compound & symmetry & method & remark & cell volume per atom [Å^3/atom] & measured \\
\hline
CaP3 & C2/m & r²SCAN & - & 20.3 & - \\
NpSeO5 & P21/m & rVV10 & - & 15.2 & volume = 15.07 Å³/atom (296 K, diffraction) \\
ordered In$_{0.25}$Ga$_{0.75}$As$_{0.25}$Sb$_{0.75}$ & #160 & PET-OMat-S (machine-learned potential) & - & 30.1 & - \\
HfZr5C4N2 & C2/m & GGA-PBEsol & - & 12.4 & - \\
tellurium dioxide & #43 & GGA-PBEsol & doubtful: it relaxed to a cell whose proportions differ from the given one's by over 8% & 15.6 & TeO2 (P41212): volume = 14.70 Å³/atom (diffraction) \\
Al4P3N & Pm-3m & PET-OMAD-S (machine-learned potential) & - & 14.3 & - \\
HRhS$_{2}$ & #31 & LDA & - & 14.9 & - \\
SrTeF$_{6}$ & #12 & SevenNet-0 (machine-learned potential) & - & 21.3 & - \\
BaPbRhGe$_{2}$ & #42 & r²SCAN & - & 23.8 & - \\
Heusler HfNi$_{2}$Sn & - & SevenNet-0 (machine-learned potential) & - & 15.4 & volume = 15.19 Å³/atom (diffraction) \\
cobalt antimony sulfide & #14 & r²SCAN & - & 17.0 & CoSbS (Pmn21): volume = 17.15 Å³/atom (diffraction) \\
Y$_{3}$Al$_{2}$N$_{5}$ & #71 & GGA-PBEsol & - & 12.3 & - \\
BaCa3Sb2O & I4mm & GGA-PBEsol & - & 27.5 & - \\
TaPt$_{2}$Se$_{3}$Te$_{3}$ & #8 & r²SCAN & - & 26.6 & - \\
ordered Mg$_{0.25}$Hg$_{0.25}$Zn$_{0.5}$Se & #8 & vdW-DF-C09 & - & 25.4 & - \\
MgPd$_{5}$Ga$_{2}$ & #69 & r²SCAN & - & 14.9 & - \\
Ru$_{2}$IrCo & #187 & GGA-PBEsol & - & 12.8 & - \\
LaPdGeN & #129 & r²SCAN & - & 17.6 & - \\
TiMn2Al & Fm-3m & r²SCAN & doubtful & 13.4 & - \\
Ti$_{3}$Pt$_{5}$ & #123 & MEAM (force field) & - & 15.7 & Ti3Pt5 (Ibam): volume = 15.21 Å³/atom (diffraction) \\
Zr$_{2}$CoSi & #26 & r²SCAN+rVV10 & - & 17.1 & - \\
SnSc$_{2}$Te$_{4}$ & #22 & r²SCAN & - & 31.3 & - \\
TiRuRhZn & #99 & PET-MAD-S 1.6 (machine-learned potential) & - & 13.9 & - \\
TaTi3Mo2 & P4/mmm & HSE & - & 16.5 & - \\